crystal; space group; system; observed; method; result
InAs; Pa-3, #205; -; InAs (F-43m): volume 27.79 Å³/atom (diffraction); DFT (PBEsol); volume 26 Å³/atom
TiVO4; Imm2, #44; -; -; r2SCAN meta-GGA; net moment 0.2 μB/atom
ErAgOS; I-4m2, #119; -; -; DFT (PBE); "lattice constant a 5.178 Å; lattice constant c 10.75 Å; density 7.446 g/cm³; mean distance to the nearest neighbour 2.478 Å"
RbSrLaMoO6; F-43m; -; -; DFT (PBEsol); volume 16 Å³/atom
BaSrTi2O6; Amm2, #38; biaxial ε∥ = -3%, (001) plane; -; PET-MAD-S 1.6 (machine-learned potential); volume 13 Å³/atom
Ga2AlNP2; Imm2, #44; at 5 gigapascals; -; HSE06@PBE; calculated smallest direct gap 1.198 eV
HfZrW2Nb2; Imm2, #44; -; -; DFT (PBEsol); "density 12.21 g/cm³; mean distance to the nearest neighbour 2.848 Å; lattice constant a 5.372 Å; lattice constant b 5.446 Å; lattice constant c 7.651 Å; mean distance from the Nb site to its 6 nearest neighbours 2.711 Å"
Fe6Co6PtNi; P4mm, #99; biaxial ε∥ = +0.5%, (100) plane; -; PET-OMat-S (machine-learned potential); volume 12 Å³/atom
SnSi3Ge4; P3m1, #156; biaxial ε∥ = +3.6%, (0001) plane; -; DFT (PBE); "energy relative to the unstrained cell 28.10 meV/atom; mean in-plane stress, positive in tension 4.885 GPa"
MgSi3; P-6m2, #187; -; -; DFT (PBE); energy of formation 0.4 eV/atom
CoFe; Cmmm, #65; +1% strain applied along the [001] axis; unstrained CoFe (phase not stated): density 8031 kg/m³, or 8.031 g/cm³; DFT (PBEsol); "lattice constant a 2.758 Å; lattice constant b 3.979 Å; lattice constant c 3.978 Å; density 8.731 g/cm³; mean distance to the nearest neighbour 2.420 Å; shortest distance from Fe to its first shell of neighbours 2.420 Å"
Al2Se2ClBr; Pmm2; -1.2% biaxial strain in the (001) plane; -; PBE0; calculated band gap 2.5 eV
Al2B2N3As; Pmm2; at 6 GPa; -; mBJ; hole mass (harmonic mean over directions) 0.691 m_e
HfGeSi; Fdd2, #43; in the TiGeSi lattice; -; optB88-vdW; density of states within about 0.2 eV of the Fermi level 0.282 states/eV per atom
Sn2SSe; P4/mmm, #123; -0.8% strain applied along the [100] axis; -; DFT (PBE); lowest optical phonon at the zone centre (negative if imaginary) -96.34 cm⁻¹
cristobalite-type GeO2; P41212, #92; -; GeO2 (P42/mnm): volume 9.21 Å³/atom (diffraction); MACE-MPA-0 (machine-learned potential); volume 16 Å³/atom
Pb3Sn2ZnS6; P4mm; -; -; HSEsol; calculated smallest direct gap 0.586 eV
Cd2AsBr; P3m1, #156; -; -; PET-OMat-S+D3(BJ) (machine-learned potential); lowest optical phonon at the zone centre (negative if imaginary) 28.37 cm⁻¹
LaNi2Ge2; I4/mmm, #139; -; -; DFT (PBE); density of states within about 0.2 eV of the Fermi level 0.813 states/eV per atom
Sc2InGaSe6; P-6m2; -; -; DFT (PBEsol); energy of formation -0.9 eV/atom
Al4TeSe2S; -; free-standing 2D crystal, isotropic in-plane strain of +1.5%; -; GLLB-SC; calculated band gap 2.9 eV
sinoite (Si2N2O); -; -; -; DFT (PBE); calculated smallest direct gap 4.921 eV
LaBiAl2O6; P-3m1, #164; -; -; SevenNet-0 (machine-learned potential); volume 13 Å³/atom
LaYTa2O8; P2, #3; -; -; MACE-MPA-0 (machine-learned potential); bulk modulus 128 GPa